Within GGA-PBEsol, B6As (R-3m) is found to have a lattice thermal conductivity at 300 K, averaged over x, y and z of 131.0 W m⁻¹ K⁻¹, a lattice contribution to the thermal conductivity normal to the c axis at 300 K of 140.4 W m⁻¹ K⁻¹, a lattice thermal conductivity parallel to c (300 K) of 112.1 W m⁻¹ K⁻¹ and an average κ_L at 300 K (isotopically pure) of 141.1 W m⁻¹ K⁻¹. Measurements on it find a thermal conductivity of 1.2 W/(cm K) (single crystal, 298 K) and a thermal conductivity of 120 W/(m K) (boron carbide type, rhombohedral, 300 K, crystal orientation not reported).
Within PET-MAD-S 1.6 (machine-learned potential), hexagonal ordered Mg0.5Zn0.5O (P63mc) (at 3 GPa) is found to have a lattice thermal conductivity at 300 K, averaged over x, y and z of 38.60 W m⁻¹ K⁻¹, a lattice contribution to the thermal conductivity normal to the c axis at 300 K of 45.51 W m⁻¹ K⁻¹, a lattice thermal conductivity parallel to c (300 K) of 24.77 W m⁻¹ K⁻¹ and an average κ_L at 300 K (isotopically pure) of 42.51 W m⁻¹ K⁻¹.
O3-sodium cobalt oxide (-2% biaxial strain in the (0001) plane) was studied in PET-MAD-S 1.6+D3(BJ) (machine-learned potential), where its lattice thermal conductivity at 300 K, averaged over x, y and z equals 51.19 W m⁻¹ K⁻¹, its lattice contribution to the thermal conductivity normal to the c axis at 300 K equals 67.43 W m⁻¹ K⁻¹, its lattice thermal conductivity parallel to c (300 K) equals 18.70 W m⁻¹ K⁻¹ and its average κ_L at 300 K (isotopically pure) equals 51.22 W m⁻¹ K⁻¹. Experiment gives unstrained NaCoO2 (R-3m) a thermal conductivity of 37 W/(m K) (in the basal plane, 300 K).
Within r²SCAN, tetragonal ordered Mg0.8Zn0.2O (I4/mmm) (-1.2% biaxial strain in the (001) plane) is found to have a lattice thermal conductivity at 300 K, averaged over x, y and z of 25.11 W m⁻¹ K⁻¹, a lattice contribution to the thermal conductivity normal to the c axis at 300 K of 29.30 W m⁻¹ K⁻¹ and an average κ_L at 300 K (isotopically pure) of 26.56 W m⁻¹ K⁻¹.
smithsonite (zinc(II) carbonate) (R-3c) (-3% biaxial strain in the (11-20) plane) was studied in PET-MAD-S 1.6 (machine-learned potential), where its lattice thermal conductivity at 300 K, averaged over x, y and z equals 5.985 W m⁻¹ K⁻¹, its lattice contribution to the thermal conductivity normal to the c axis at 300 K equals 5.899 W m⁻¹ K⁻¹, its lattice thermal conductivity parallel to c (300 K) equals 6.158 W m⁻¹ K⁻¹ and its average κ_L at 300 K (isotopically pure) equals 6.083 W m⁻¹ K⁻¹. When ZnCO3 (R-3c) is measured, the thermal conductivity is 3.47 W/(m K) (polycrystal, 308 K, Birch-type apparatus on machined disks). When unstrained ZnCO3 (R-3c) is measured, the thermal conductivity is 3.43 W/(m K) (polycrystal, 97% dense, 308 K, steady state).
Within PET-OMat-S (machine-learned potential), hexagonal KO2Sc (P63/mmc) is found to have a lattice thermal conductivity at 300 K, averaged over x, y and z of 6.830 W m⁻¹ K⁻¹, a lattice contribution to the thermal conductivity normal to the c axis at 300 K of 7.819 W m⁻¹ K⁻¹, a lattice thermal conductivity parallel to c (300 K) of 4.853 W m⁻¹ K⁻¹ and an average κ_L at 300 K (isotopically pure) of 6.867 W m⁻¹ K⁻¹.
orthorhombic Ge2N4Si (Imma) (-2.25% biaxial strain in the (001) plane) was studied in PET-OMAD-S (machine-learned potential), where its lattice thermal conductivity at 300 K, averaged over x, y and z equals 65.70 W m⁻¹ K⁻¹ and its average κ_L at 300 K (isotopically pure) equals 72.17 W m⁻¹ K⁻¹.
Within r²SCAN, tetragonal BiCa2NaO (P4/mmm) is found to have a lattice thermal conductivity at 300 K, averaged over x, y and z of 3.964 W m⁻¹ K⁻¹, a lattice contribution to the thermal conductivity normal to the c axis at 300 K of 4.146 W m⁻¹ K⁻¹, a lattice thermal conductivity parallel to c (300 K) of 3.601 W m⁻¹ K⁻¹ and an average κ_L at 300 K (isotopically pure) of 3.990 W m⁻¹ K⁻¹.
cubic diamond (carbon) (-1.2% uniaxial strain along [111]) was studied in PET-OMat-S (machine-learned potential), where its lattice thermal conductivity at 300 K, averaged over x, y and z equals 2347 W m⁻¹ K⁻¹, its lattice contribution to the thermal conductivity normal to the c axis at 300 K equals 2321 W m⁻¹ K⁻¹, its lattice thermal conductivity parallel to c (300 K) equals 2397 W m⁻¹ K⁻¹ and its average κ_L at 300 K (isotopically pure) equals 3301 W m⁻¹ K⁻¹. In experiments on unstrained C (diamond, Fd-3m), the thermal conductivity is 2000 W/(m K) and the thermal conductivity is 2000 W/(m K) (293 K).
rutile tin(IV) oxide (P42/mnm) (+1.2% uniaxial strain along [100]) was studied in PET-OMat-S+D3(BJ) (machine-learned potential), where its lattice thermal conductivity at 300 K, averaged over x, y and z equals 34.88 W m⁻¹ K⁻¹, its lattice contribution to the thermal conductivity normal to the c axis at 300 K equals 29.41 W m⁻¹ K⁻¹, its lattice thermal conductivity parallel to c (300 K) equals 45.84 W m⁻¹ K⁻¹ and its average κ_L at 300 K (isotopically pure) equals 36.67 W m⁻¹ K⁻¹. In the lab, unstrained SnO2 (P42/mnm) shows a thermal conductivity of 0.311 W/(cm K) (ceramic, 315 K, 98 wt% SnO2, bulk density 6.5 g/cm3) and a thermal conductivity of 98 W/(m K) (along c, 300 K). In the lab, unstrained SnO2 (rutile, P42/mnm) shows a thermal conductivity of 55 W/(m K) (in the basal plane).
Within PET-OMat-S (machine-learned potential), orthorhombic ordered GaP0.25As0.75 (Pmm2) is found to have a lattice thermal conductivity at 300 K, averaged over x, y and z of 25.68 W m⁻¹ K⁻¹ and an average κ_L at 300 K (isotopically pure) of 26.10 W m⁻¹ K⁻¹.
B3 burnt lime was studied in GGA-PBEsol, where its lattice thermal conductivity at 300 K, averaged over x, y and z equals 45.84 W m⁻¹ K⁻¹ and its average κ_L at 300 K (isotopically pure) equals 47.20 W m⁻¹ K⁻¹. Experiment gives CaO (Fm-3m) a thermal conductivity of 30 W/(m K) (300 K).